DFT results

* Ti₂DyNaO₆ [#44]: r2SCAN+U V/N 11.0 A^3/atom
* K₃Sb [#194]: DFT-r2SCAN ρ 2.31 g/cm^3, energy above the convex hull of competing phases -72 meV/atom, E_coh 1.83 eV/atom [lab value: density 2.35 g/cm³ (hexagonal, calculated from crystal structure)]
* CdNaAs [#62]: r2SCAN+rVV10 V/N 22.2 A^3/atom [lab value: volume 22.71 Å³/atom (diffraction)]
* Na2MgGeTe4 [I-42m]: DFT-r2SCAN formation energy -0.73 eV/atom
* ZrCa₃Si₂O₉ [#14]: DFT-r2SCAN K0 114 GPa
* Co₄SrB₄ [#86]: DFT-r2SCAN shear strain at maximum shear stress 20 %, (001)[100] ideal shear strength 18.0 GPa
* magnesite (MgCO3) [R-3c]: r2SCAN+rVV10 net magnetization 0.00 μB/atom
* rock-salt BaO [#225]: DFT-r2SCAN V/N 21.3 A^3/atom
* Ti4AlSi7 [I-4m2]: the RPA on formation and cohesion (on r2SCAN's orbitals) (remark: from hcp Ti) RPA-calculated E_form -0.49 eV/atom
* CaLi₂SiO₄ [#121]: DFT-HSE06 calculated smallest direct band-gap energy Eg,dir 7.80 eV
* NbSe4 [P4/mcc], (210) surface: DFT-r2SCAN E_surf 0.11 J/m2
* LiNbO3-type SnMgO₃(112̄0) surface: DFT-r2SCAN E_surf 1.78 J/m2